Simulation summary

Ag3AuSe2 (R32); DFT-PBEsol; heat of formation 0.03 eV atom⁻¹ [experimental value: Ag3AuSe2 (I4132): formation enthalpy = -77 kJ/mol, or -0.133 eV per atom (at 298 K, by galvanic cell measurements)]
CuSbTe (C2/c); PET-OMat-S (machine-learned potential); heat of formation -0.01 eV atom⁻¹
Sr2CaO3 (P-3m1), -0.5% (0001) biaxial strain; DFT-r2SCAN (remark: without LO-TO splitting); ω_max(Γ) 483 cm^-1
LiOsF6 (P312); DFT-HSE06; magnetization M 0.38 μB per atom
Sc4TiVNi6 (C2/m), at 10 GPa; PET-OMAD-S (machine-learned potential) (remark: without LO-TO splitting); ω_max(Γ) 313 cm^-1
3R-LaCuO2, +1.2% (0001) biaxial strain; DFT-r2SCAN; lowest Γ-point phonon frequency excluding acoustic modes (imaginary reported as negative) 112.9 cm^-1
Pt3Te4Se2 (R3); HSE06+D3(BJ); heat of formation -0.48 eV atom⁻¹
W2O2I5Br3 (P1); r²SCAN+rVV10; D_calc 5.994 g/cm^3; avg. NN distance rNN 2.364 Å; a-axis lattice constant 7.059 Å; lattice parameter b 7.109 Å; c-axis lattice parameter 7.551 Å; mean nearest-neighbour (NN) separation for bromine 2.476 Å
cinnabar-type HgSe (P3221), +1.5% biaxial strain in the (11-20) plane; mBEEF; calculated bandgap 1.22 eV [experimental value: unstrained HgSe (F-43m): band gap = 0.0 eV (zero-gap material)]
Y6ZnAg (I4/mmm); MACE-MPA-0 (machine-learned potential); heat of formation -0.15 eV atom⁻¹
delafossite PtCoO2, +3% (10-10) biaxial strain; optB88-vdW; average volume per atom 10.9 Å³/atom
TiVW2N4 (Amm2); DFT-r2SCAN; average volume per atom 9.6 Å³/atom
Cs2Ag2TiTe4 (C222); DD-RSH-CAM; calculated minimum direct energy gap 2.588 eV
Ge5SSe3Te (R3m), +0.5% (0001) biaxial strain; DFT-PBEsol; average volume per atom 22.3 Å³/atom
Ta2ZrMoP4 (P3m1); DFT (LDA); DOS within ~0.2 eV of EF 0.315 states/eV per atom
6H-silicon carbide (P63mc), +1.6% (0001) biaxial strain; PET-OMat-S (machine-learned potential); average κL at 300 K 248.1 W/(m·K); phonon thermal conductivity perpendicular to the c-axis at 300 K 276.7 W/(m·K); κL,c(300 K) 190.9 W/(m·K); lattice thermal conductivity (κxx + κyy + κzz)/3 at 300 K with one isotope per element 273.9 W/(m·K) [experimental value: unstrained SiC (6H, P63mc): thermal conductivity = 490 W/(m K) (298 K), thermal conductivity = 490 W/(m K) (single crystal, in the basal plane, 300 K, high purity), thermal conductivity = 273 W/(m K) (single crystal, along c, 300 K, semi-insulating)]
NbWGe2Si2 (P4mm); DFT-PBEsol; average volume per atom 14.6 Å³/atom
V4ZnC2S (P-6m2); SevenNet-0 (machine-learned potential); lowest Γ-point phonon frequency excluding acoustic modes (imaginary reported as negative) 66.32 cm^-1
rutile vanadium dioxide; DFT-r2SCAN; magnetization M 0.33 μB per atom
Ti4CoIrAl4 (P-1); v2-sregTM; magnetization M 0.18 μB per atom
scandium dioxide (ScO2) (C2/m); PET-OMAD-S (machine-learned potential); average volume per atom 10.4 Å³/atom
Ag2CdHfSe2Te2 (Fmm2); PET-OMAD-S (machine-learned potential); average volume per atom 29.6 Å³/atom
CdMg2Zn2S2Te3 (Cm); DFT-r2SCAN; direction-averaged optical dielectric constant 5.905; n∞ (orientational average) 2.430
SrLaAgAl (F-43m); MACE-MPA-0 (machine-learned potential); G_Hill 20.26 GPa; E_Hill 50.89 GPa; second-order elastic constant C11 52.60 GPa; second-order elastic constant C12 25.85 GPa; second-order elastic constant C44 26.76 GPa; ν (Hill average) 0.256
LaIn2Al (P4/mmm); rVV10; average volume per atom 26.3 Å³/atom
Sc2InAl3As6 (Pm); DFT-r2SCAN; calculated bandgap 0.00 eV
TiMnRhGe (F-43m); DFT-HSE06; calculated minimum direct energy gap 1.517 eV; directionally averaged hole effective mass (harmonic mean) 0.358 m_0; G_Hill 135.0 GPa; E_Hill 338.0 GPa; second-order elastic constant C11 394.2 GPa; second-order elastic constant C12 143.1 GPa
Hf2RuRh (P4/mmm); DFT-r2SCAN; resistivity ρ at 300 K 20.4 micro-ohm cm
In2S2Se (Cc); r²SCAN+SOC; average volume per atom 28.2 Å³/atom
Pb2AlTaO6 (Fm-3m); DFT (LDA); ν (Hill average) 0.280; longitudinal sound speed in the polycrystalline material 5.791 km/s; S-wave velocity of the polycrystalline material 3.200 km/s; elastic-constant Debye temperature TD 467.9 K
ordered Ba0.5Sr0.25Ca0.25 (F-43m); MACE-MPA-0 (machine-learned potential); average volume per atom 55.1 Å³/atom
In5GaAs6 (C222); DFT-r2SCAN; average volume per atom 27.5 Å³/atom